With EAM (force field), we obtain for MgAg (space group P3m1) a volume per atom of 20 Å^3/atom. Experimentally, MgAg (Pm-3m) has a volume of 17.64 Å³/atom (diffraction).
Calculations on Cd3HgS3Se (space group P3m1) with HSE06@PBE yield a calculated band gap of 0.9 eV.
Calculations on lead(II) telluride (PbTe) (space group P6_3/mmc) with GFN1-xTB (tight binding) yield a volume per atom of 30 Å^3/atom. In the lab, PbTe (Fm-3m) shows a volume of 29.18 Å³/atom (diffraction).
Calculations on ReSSe (space group P63mc) with MS2 yield a DOS at the Fermi level of 0.740 states/eV per atom.
Calculations on IrCo3Si4 (space group R3) (shear strain of +4.5% between the [0001] and [1-100] directions) with HSE06 yield a calculated band gap of 0.0 eV.
With PBEsol, we obtain for LuTaO4 (space group P21) a mean distance between the lutetium site and the 7 closest atoms of 2.249 Å.
Calculations on Ti2SiTe6 (space group C2/m) (+2% biaxial strain in the (001) plane, other dimensions held) with PBEsol yield a density of states within about 0.2 eV of the Fermi energy of 0.468 states/eV per atom.
With PET-OMat-S (machine-learned potential), we obtain for RbMgNdHg (space group F-43m) (remark: not the ground state) a lowest zone-center optical phonon frequency (negative if imaginary) of 41.72 cm^-1.
With PBEsol, we obtain for PtPdGeSi (space group P2_1/m) a formation energy from the elements of -0.6 eV per atom.
With HSE06@PBE, we obtain for NaLiTa2O6 (space group R3) (biaxially strained by -3% in the (10-10) plane) a calculated lowest direct bandgap of 5.235 eV.
With SevenNet-l3i5 (machine-learned potential), we obtain for silicon dioxide (SiO2) (space group P6_322) a formation energy from the elements of -2.8 eV per atom. Experiment gives SiO2 (phase not stated) a formation enthalpy of -910.9 kJ/mol, or -3.147 eV/atom (298.15 K, solid).
Calculations on a two-dimensional (2D) nanosheet of tungsten telluride (WTe2) (uniaxial ΔL/L0 = +4% along the in-plane direction orthogonal to a shortest lattice vector) with PBE yield a unit-cell parameter a of 3.431 Å, a cell parameter along the b axis of 6.564 Å, a mean nearest-neighbor separation of 2.754 Å, a thickness excluding van der Waals radii of 4.142 Å, a shortest Te–neighbor distance in the first coordination shell of 2.707 Å and a longest Te–X distance (X = first-shell neighbor) of 2.901 Å.